DFT results

Task: estimate the LDA result for Mg$_4$CdSe$_5$ (space group No. 160).
Answer: E$_f$ -1.04 eV/atom

Task: estimate the optB86b-vdW result for Ruddlesden-Popper Sr3Fe2O6 (space group I4/mmm) (+4.5% shear strain between [001] and [110]) (remark: not the ground state).
Answer: DOS within ~0.4 eV of E$_F$ 0.446 states/eV per atom, near-E$_F$ spin polarization -68.18 % and highest spin moment of any atom 3.392 μ_B

Task: estimate the GW (G0W0 from r2SCAN) result for Cu$_2$ZnI$_4$ (space group No. 121).
Answer: calculated smallest direct gap 2.881 eV
In experiments on Cu2ZnI4 (I-42m), the band gap is 3.1 eV (film, optical absorption).

Task: estimate the HSE result for LiSr2AgO4 (space group P4/mmm) (+3% uniaxial strain along [001]).
Answer: calculated smallest direct gap 2.476 eV, strain energy 6.100 meV/atom and uniaxial stress (tension positive) 4.659 GPa

Q: What does r²SCAN give for Mg$_2$ScNbO$_6$ (space group No. 12)?
A: The ε$_∞$ (isotropic average) is 4.465 and the direction-averaged n(0) is 2.113.

Q: What does HSE06+D3(BJ) give for CF5NS2 (space group P-1) (at 3 GPa)?
A: The lowest zone-center optical phonon frequency (negative if imaginary) is 50.95 cm-1.

Q: What does MACE-MPA-0 (machine-learned potential) give for Sr2Sb2O2S3 (space group C2/m)?
A: The E$_f$ is -1.60 eV/atom.

Q: What does GGA-PBEsol give for Mg2Cd2HgTe5 (space group R3m)?
A: The lowest zone-center optical phonon frequency (negative if imaginary) is 17.60 cm-1 and the lattice contribution to the thermal conductivity normal to the c axis at 300 K is 2.737 W/(m·K).

Q: What does GGA-PBEsol give for BeMg3Te4 (space group Cm) (-1% uniaxial strain along [010])?
A: The strain energy is 0.417 meV/atom and the uniaxial stress (tension positive) is -0.445 GPa.

Q: What does PBEsol+D3+SOC give for InGa$_3$P$_3$As (space group No. 38) (uniaxially strained by -0.5% along [001])?
A: The calculated band gap is 0.81 eV.

Q: What does SevenNet-0 (machine-learned potential) give for Ba$_4$N$_3$F (space group No. 221)?
A: The E$_f$ is -0.87 eV/atom.

Task: estimate the rev-vdW-DF2 result for CdTi2C (space group R3m).
Answer: calculated band gap 0.00 eV

Q: What does r²SCAN give for FeAuNi (space group I4mm)?
A: The polycrystalline longitudinal elastic wave velocity v$_l$ is 4.301 km s⁻¹, the aggregate shear-wave velocity V$_S$ is 1.929 km s⁻¹ and the Debye temperature (elastic) is 272.1 K.

Q: What does HSE give for ScRuCo$_2$C (space group No. 123) (remark: doubtful)?
A: The E$_f$ is -0.32 eV/atom.

Task: estimate the r²SCAN result for Ba2SrMn2O8 (space group R-3m) (+1.5% biaxial strain in the (0001) plane).
Answer: atomic volume 15.4 Å^3/atom

Q: What does HSE give for Y$_3$Au$_3$Ag$_3$Al$_2$Ga (space group No. 44)?
A: The DOS within ~0.4 eV of E$_F$ is 0.311 states/eV per atom and the energy relative to the composition-weighted average of YAuAgAl and YAuAgGa in their F-43m forms is -4.680 meV/atom.

Q: What does HSE give for Ti$_3$NbPd$_2$ (space group No. 123)?
A: The atomic volume is 16.1 Å^3/atom.

Task: estimate the HSE result for Mg$_2$Zn$_3$Se$_5$ (space group No. 160).
Answer: calculated band gap 2.67 eV

Q: What does GGA-PBEsol give for MnCoNi3 (space group Cm)?
A: The compression modulus is 191 GPa.

Task: estimate the HSE result for AgGa$_2$AsSe$_2$ (space group No. 119).
Answer: E$_f$ -0.52 eV/atom

Task: estimate the LDA (VWN) result for gadolinium aluminate (space group No. 167).
Answer: highest spin moment of any atom 6.909 μ_B
Experiment gives GdAlO3 (Pnma) an ordered moment of 6.1 μB (for Gd, below 0.83 of the Néel temperature, neutron diffraction).

Q: What does GGA-PBEsol give for Sr3CaSe8 (space group P2) (+2.4% uniaxial strain along [001]) (remark: without LO-TO splitting)?
A: The ω$_{max}$(Γ) is 231 cm-1.

Q: What does LDA give for CdMg$_6$S$_7$ (space group No. 160)?
A: The calculated band gap is 2.14 eV.

Task: estimate the HSE result for K$_2$CdGeS$_4$ (space group No. 5) (fixed K$_2$CdSnS$_4$ cell).
Answer: calculated smallest direct gap 3.256 eV